Calculated properties

With DFT-PBEsol, we obtain for rhombohedral ZnAl4As4S (R3m, rhombohedral) (+2.4% equibiaxial strain in (0001)) (remark: without LO-TO splitting) a maximum zone-center phonon frequency (no LO-TO splitting) of 436 cm⁻¹. Calculations on cubic NbFe5 (F-43m, cubic) (external pressure of 6 GPa) with DFT-PBEsol (remark: without LO-TO splitting) yield a maximum zone-center phonon frequency (no LO-TO splitting) of 452 cm⁻¹. With DFT-r2SCAN, we obtain for monoclinic BaGeS2 (Pm, monoclinic) (remark: without LO-TO splitting) a maximum zone-center phonon frequency (no LO-TO splitting) of 354 cm⁻¹. With SOGGA, we obtain for tetragonal Zr2Ti2GeSi (P4mm, tetragonal) (remark: without LO-TO splitting) a maximum zone-center phonon frequency (no LO-TO splitting) of 353 cm⁻¹. Calculations on monoclinic SnWS4 (Cm, monoclinic) with r2SCAN+rVV10 (remark: without LO-TO splitting) yield a maximum zone-center phonon frequency (no LO-TO splitting) of 399 cm⁻¹. With DFT-r2SCAN, we obtain for In2Al2SbAs3 (P-4m2) (-1.5% uniaxial strain along [001]) (remark: without LO-TO splitting) a maximum zone-center phonon frequency (no LO-TO splitting) of 352 cm⁻¹. Calculations on tetragonal BaSrCa2Sb2O (I4mm, tetragonal) (biaxially strained by -3.6% in the (001) plane, cell otherwise fixed) with PBEsol0 (remark: without LO-TO splitting) yield a maximum zone-center phonon frequency (no LO-TO splitting) of 349 cm⁻¹. Calculations on PdCoO2 delafossite (+0.8% equibiaxial strain in (10-10)) with DFT-r2SCAN (remark: without LO-TO splitting) yield a maximum zone-center phonon frequency (no LO-TO splitting) of 698 cm⁻¹. In the lab, unstrained PdCoO2 (delafossite, R-3m) shows a highest zone-centre phonon of 730 cm⁻¹ (single crystal). Calculations on tetragonal BaAg2Sn2 (I4/mmm, tetragonal) with DFT-HSE06 (remark: without LO-TO splitting) yield a maximum zone-center phonon frequency (no LO-TO splitting) of 159 cm⁻¹. Calculations on cubic RhNiP (F-43m, cubic) with DFT-r2SCAN (remark: without LO-TO splitting) yield a maximum zone-center phonon frequency (no LO-TO splitting) of 343 cm⁻¹. With EAM (force field), we obtain for tetragonal Pt2AgCu5 (P4/mmm, tetragonal) (remark: without LO-TO splitting) a maximum zone-center phonon frequency (no LO-TO splitting) of 250 cm⁻¹. Calculations on stannite Cu2ZnSiTe4 (I-42m, tetragonal) with BEEF-vdW (remark: without LO-TO splitting) yield a maximum zone-center phonon frequency (no LO-TO splitting) of 331 cm⁻¹. Calculations on tetragonal La2TiNbGe2 (P-4m2, tetragonal) (+1% equibiaxial strain in (001)) with DFT-r2SCAN (remark: without LO-TO splitting) yield a maximum zone-center phonon frequency (no LO-TO splitting) of 251 cm⁻¹. With PET-OMat-S (machine-learned potential), we obtain for monoclinic SrLaO4 (Cm, monoclinic) (+2.25% equibiaxial strain in (100)) (remark: without LO-TO splitting) a maximum zone-center phonon frequency (no LO-TO splitting) of 1037 cm⁻¹. With DFT (LDA), we obtain for cubic AlVO4 (F-43m, cubic) (remark: without LO-TO splitting) a maximum zone-center phonon frequency (no LO-TO splitting) of 1057 cm⁻¹. With DFT-HSE06, we obtain for tetragonal Rb2CsIrCl6 (I4/m, tetragonal) (remark: without LO-TO splitting) a maximum zone-center phonon frequency (no LO-TO splitting) of 330 cm⁻¹. Calculations on rhombohedral CdMg2S2Se (R3m, rhombohedral) (external pressure of 8 GPa) with DFT-r2SCAN (remark: without LO-TO splitting) yield a maximum zone-center phonon frequency (no LO-TO splitting) of 397 cm⁻¹. Calculations on tetragonal Cu5InP (P4/mmm, tetragonal) with PET-OMat-S (machine-learned potential) (remark: without LO-TO splitting) yield a maximum zone-center phonon frequency (no LO-TO splitting) of 302 cm⁻¹. With SevenNet-l3i5 (machine-learned potential), we obtain for orthorhombic Sn3Si2 (Imm2, orthorhombic) (under uniaxial strain of +0.5% in the [010] direction) (remark: without LO-TO splitting) a maximum zone-center phonon frequency (no LO-TO splitting) of 404 cm⁻¹. With DFT-PBEsol, we obtain for rhombohedral Ba2LiO2Br (R-3m, rhombohedral) (lattice parameters set to Sr2LiO2Br values) (remark: without LO-TO splitting) a maximum zone-center phonon frequency (no LO-TO splitting) of 973 cm⁻¹. Calculations on LiIrGa2 (Fm-3m) with PET-OMAD-S (machine-learned potential) (remark: without LO-TO splitting) yield a maximum zone-center phonon frequency (no LO-TO splitting) of 369 cm⁻¹. Calculations on ScHfZr3 (Cm) with PET-OMat-S (machine-learned potential) (remark: without LO-TO splitting) yield a maximum zone-center phonon frequency (no LO-TO splitting) of 186 cm⁻¹. With DFT-PBEsol, we obtain for trigonal MgCdZnO3 (P3m1, trigonal) (remark: without LO-TO splitting) a maximum zone-center phonon frequency (no LO-TO splitting) of 586 cm⁻¹. Calculations on orthorhombic MgZr3N (Pmmm, orthorhombic) with DFT-r2SCAN (remark: without LO-TO splitting) yield a maximum zone-center phonon frequency (no LO-TO splitting) of 564 cm⁻¹. With MACE-MPA-0 (machine-learned potential), we obtain for orthorhombic NbTaCo (Imma, orthorhombic) (remark: without LO-TO splitting) a maximum zone-center phonon frequency (no LO-TO splitting) of 226 cm⁻¹. With r2SCAN+D3(BJ), we obtain for tetragonal YBiO2I2 (P4mm, tetragonal) (remark: without LO-TO splitting) a maximum zone-center phonon frequency (no LO-TO splitting) of 478 cm⁻¹. With DFT-r2SCAN, we obtain for CdHg4S2Se3 (R3m) (remark: without LO-TO splitting) a maximum zone-center phonon frequency (no LO-TO splitting) of 256 cm⁻¹. With DFT-PBEsol, we obtain for tetragonal BaSe2S (P-421m, tetragonal) (under uniaxial strain of -3% in the [100] direction, other dimensions fixed) (remark: without LO-TO splitting) a maximum zone-center phonon frequency (no LO-TO splitting) of 356 cm⁻¹. Calculations on tetragonal CaMgAu2Si (I-4m2, tetragonal) with BEEF-vdW (remark: without LO-TO splitting) yield a maximum zone-center phonon frequency (no LO-TO splitting) of 270 cm⁻¹. With DFT-r2SCAN, we obtain for monoclinic In2AlPSb2 (Cm, monoclinic) (remark: without LO-TO splitting) a maximum zone-center phonon frequency (no LO-TO splitting) of 406 cm⁻¹. Calculations on orthorhombic Ga5Al3Sb4As4 (Amm2, orthorhombic) (under uniaxial strain of -3% in the [100] direction) with DFT-PBEsol (remark: without LO-TO splitting) yield a maximum zone-center phonon frequency (no LO-TO splitting) of 350 cm⁻¹. With DFT-r2SCAN, we obtain for HfRh2Cu (P4/mmm) (remark: without LO-TO splitting) a maximum zone-center phonon frequency (no LO-TO splitting) of 215 cm⁻¹.